MgAgAs-type LuPtSb (temperature: 300, bands: hse06, doping: 19) was studied in Boltzmann transport at a constant relaxation time (r²SCAN's bands fitted to HSE06's, with spin-orbit coupling), where its thermoelectric power from the band structure alone for 10¹⁹ holes/cm³ at room temperature equals 159 μV K⁻¹, its transport effective mass at a hole density of 10¹⁹ cm⁻³ and 300 K equals 0.21 m0, its N$_{v}$*K* (p-type, 10¹⁹ cm⁻³, 300 K) equals 1.8, its maximum p-type power factor at room temperature (τ = 10 fs) equals 3.4 μW/(cm K²), its best-axis power factor S²σ at optimal hole doping at room temperature for a relaxation time of 10 fs equals 3.4 μW/(cm K²) and its p-type power factor anisotropy at room temperature (best-axis peak over worst-axis value at the same doping) equals 1.0.
Within r²SCAN+rVV10, (SF$_{3}$)(BF$_{4}$) (Cmc2$_{1}$) is found to have a ΔE$_{f}$ of -2.4 eV per atom. In experiments on (SF3)(BF4) (phase not stated), the formation enthalpy is -2025 kJ/mol (298 K).
Within r²SCANh, InAl7N8 (Cm) (remark: without LO-TO splitting) is found to have a highest-frequency Γ mode without LO–TO splitting of 769 cm^-1.
MgInSbTe (R3m) was studied in r²SCAN+rVV10, where its bulk modulus B equals 42 GPa.
Within r²SCAN+U, BaCr$_{2}$Si$_{2}$O$_{7}$ (Pnma) is found to have a magnetic moment of 0.0 μB per atom.
a MgBe$_{3}$GeN$_{4}$(0001) slab (P3m1) was studied in r2SCAN (remark: may be polar), where its E$_{surf}$ equals 1.2 J m-2.
Within HSE06, Cu$_{2}$ZrTe$_{2}$Se (C2/m) is found to have a computed minimum direct band gap of 0.90 eV.
Hf3Zr4SiO16 (P-42m) was studied in HSE06, where its magnetic moment equals 0.0 μB per atom.
zinc-blende CdS (F-43m) was studied in r²SCAN with the gap of HSE06, with independent particles, where its imaginary refractive index k of the film at 193 nm equals 1.32 and its film RI at 193 nm equals 2.84.
Within a fit to the RPA's screening (on r²SCAN's bands), BiAsO3 (Pna21) is found to have an inverse screening length μ of 1.31 Å⁻¹.
alpha-LiAlO$_{2}$ (temperature: 300) was studied in Boltzmann equation in r²SCAN, where its avg. lattice thermal conductivity (LTC) at room temperature with the r2SCAN meta-GGA equals 23.9 W/mK, its κ$_{lat}$ along the lowest-conductivity axis (T = 300 K, BTE, r²SCAN) equals 10.85 W/mK, its max-to-min anisotropy ratio of the phonon thermal conductivity at room temperature from r²SCAN BTE calculations equals 2.80, its average frequency-normalised phonon linewidth at room temperature (Boltzmann transport, r2SCAN) equals 1.41 % and its coherence fraction κ$_{C}$/(κ$_{P}$ + κ$_{C}$) at room temperature from r2SCAN BTE calculations equals 1.69 %. Experiment gives LiAlO2 (P41212) a thermal conductivity of 13.5 W/(m K) (300 K, experimental value quoted from Ortiz et al.).
CaCu2SnGeTe4 (R3m) was studied in r²SCAN+rVV10, where its density ρ equals 6.13 g/cm³, its formation energy ΔE$_{cp}$ relative to the most competing phases equals 101 meV/atom and its atomisation energy per atom equals 3.54 eV per atom.